According to vdW-DF3-opt1, orthorhombic SiS2 has a calculated smallest direct gap of 3.013 eV.
According to DD-r²SCANH, Al2GaN3 [Imm2] (+2% biaxial strain parallel to (001)) has a calculated smallest direct gap of 5.092 eV. In the lab, Al2GaN3 (alloy, P63mc) shows a band gap of 4.87 eV (film, optical transmittance and reflectance).
According to mBJ, Cd3MgGe2O8 [R-3m] has a calculated smallest direct gap of 3.140 eV.
At the M06-SX level, ordered GaAs0.5Sb0.5 [Pmm2] (in the Al2AsSb lattice) shows a calculated smallest direct gap of 0.553 eV. In experiments on unstrained GaAs0.5Sb0.5 (alloy, F-43m), the band gap is 0.81 eV.
According to DD-r²SCANH, Ga2MgSiN4 [I-42m] has a calculated smallest direct gap of 5.104 eV.
According to N12-SX, Rb4HClBr2 [P2/m] has a calculated smallest direct gap of 4.683 eV.
At the r2SCAN meta-GGA level, BaCF [C2/m] (+2.4% biaxial strain parallel to (001)) shows a calculated smallest direct gap of 3.665 eV.
According to HISS, AlNaO2 [I-42d] (in the NaGaO2 lattice) has a calculated smallest direct gap of 6.607 eV.
According to r2SCAN meta-GGA, AlGaLu3N5 [I4mm] has a calculated smallest direct gap of 0.425 eV.
According to DD-RSH-CAM+SOC, AuAg2RbS2 [C2/m] (+1.6% biaxial strain parallel to (010)) has a calculated smallest direct gap of 3.693 eV.
At the HISS+SOC level, Ca2SnTe3 [Immm] (+1% uniaxial strain along [010]) shows a calculated smallest direct gap of 1.672 eV.
According to CAM-B3LYP, AlGaIn2As4 [R3m] has a calculated smallest direct gap of 3.059 eV.